DFT results

Task: estimate the PET-MAD-S 1.6 (machine-learned potential) result for Ca2ZrS2Se2 in I4/mmm (at 1 GPa).
Answer: volume per atom 25.5 Å³ per atom

Task: estimate the MS0 result for LiBSe2 in I-42d (uniaxially strained by -0.5% along [001]).
Answer: strong-absorption onset (α = 10 μm⁻¹) 4.466 eV, reflectance at 589 nm 18.35 %, real refractive index (589 nm) 2.499, extinction coefficient κ (λ = 589 nm) 0.000, real refractive index (193 nm) 3.010 and extinction coefficient κ (λ = 193 nm) 2.116

Task: estimate the rSCAN result for Hf3NbCN2 in Imm2 (remark: doubtful: it includes the strain energy of another functional's geometry).
Answer: E_f -1.35 eV per atom

Q: What does PET-OMat-S (machine-learned potential) give for ordered Sn0.5Si3.5C in Cm?
A: The E_f is 0.24 eV per atom.

Experimentally, PdF2 (P42/mnm) has a formation enthalpy of -495 kJ/mol (at 298 K, by solution calorimetry).
Q: What does SCAN+rVV10 give for rutile-type palladium(II) fluoride in P42/mnm (starting from the rutile prototype)?
A: The E_f is -1.27 eV per atom.

Q: What does LDA give for Y2GaAl4Si in Amm2 (-1.5% (001) biaxial strain)?
A: The density of electronic states g(E) within roughly 0.2 eV on either side of the Fermi level is 0.228 states/eV per atom.

Q: What does rev-vdW-DF2 give for laughing gas (N2O) in Pnma (6 GPa)?
A: The calculated minimum direct energy gap is 5.413 eV.

Q: What does PBEsol give for bismuth nickelate (BiNiO3) in R3c?
A: The E_f is -1.07 eV per atom.

Task: estimate the r2SCAN result for Ag4Co3IrTe8 in R-3m.
Answer: E_f -0.06 eV per atom

In experiments on CaZrO3 (Pnma), the formation enthalpy is -1776 kJ/mol, or -3.682 eV/atom (powder, 298.15 K, hydrofluoric acid solution calorimetry).
Q: What does N12 give for calcium zirconate (CaZrO3) in R-3c?
A: The E_f is -3.24 eV per atom.

Q: What does HSE06 give for Ba2PbBr3I3 in P3?
A: The volume per atom is 36.2 Å³ per atom.

Task: estimate the MACE-MPA-0 (machine-learned potential) result for Mg2ZnGeO4 in C2/m.
Answer: E_f -1.90 eV per atom

Q: What does SCAN+rVV10 give for Hf2BAs in Cmcm (remark: doubtful: it includes the strain energy of another functional's geometry)?
A: The E_f is -0.78 eV per atom.

Q: What does HSE06 give for cobalt metastannate (CoSnO3) in R-3 (uniaxially strained by -2% along [0001])?
A: The calculated energy gap is 2.73 eV.

Q: What does PET-OMAD-S (machine-learned potential) give for HfPt2 in I4/mmm?
A: The E_f is -1.03 eV per atom.

Task: estimate the PET-OMAD-S (machine-learned potential) result for Pd3Ni3Ag2AuSn6 in R3 (-1% (10-10) biaxial strain).
Answer: E(ε) − E(0) 2.166 meV/atom and mean in-plane normal stress in the tension-positive convention -1.973 GPa